DFT results

CuTiZrS₄ [Imma] was studied in GGA-PBEsol, where its DOS within ~0.4 eV of EF equals 0.448 states/eV per atom. La₆IrCoPt₂ [R3] was studied in AM05, where its DOS within ~0.4 eV of EF equals 0.776 states/eV per atom. A neutral strontium vacancy in Sr₂WAgO₆ [C2/m] (supercell of 30 atoms) was studied in HSE (remark: doubtful: a missing or small moment may come from starting with too little spin, or none), where its DOS within ~0.4 eV of EF equals 0.093 states/eV per atom. CoNi₃ [I4/mmm] was studied in r²SCAN, where its DOS within ~0.4 eV of EF equals 1.018 states/eV per atom, its spin polarization near the Fermi level equals -74.56 % and its largest on-site spin moment equals 1.980 μ_B. Measurements on CoNi3 (alloy, Fm-3m) find an ordered moment of 1.9 μB (for Co, neutron diffuse scattering). Li substituting for Mg in Sr2MgZn [Fm-3m] (1 in 8) was studied in r²SCAN+D3(BJ), where its DOS within ~0.4 eV of EF equals 0.775 states/eV per atom. Within r²SCAN+D3(BJ), Ag2BrCl3 [Pm] (remark: doubtful: a missing or small moment may come from starting with too little spin, or none) is found to have a DOS within ~0.4 eV of EF of 0.646 states/eV per atom. A zinc atom occupying an aluminum lattice site in YPt₂Al₃ [P3̄m1] (1 of 27 replaced) was studied in r²SCAN, where its DOS within ~0.4 eV of EF equals 0.357 states/eV per atom. ScCo4Sn2Ge4 [I-42m] was studied in GGA-PBEsol, where its DOS within ~0.4 eV of EF equals 0.543 states/eV per atom, its Voigt–Reuss–Hill shear modulus equals 63.48 GPa, its Hill Young's modulus EH equals 165.2 GPa, its C11 equals 250.8 GPa, its C12 equals 63.97 GPa and its C13 equals 96.35 GPa.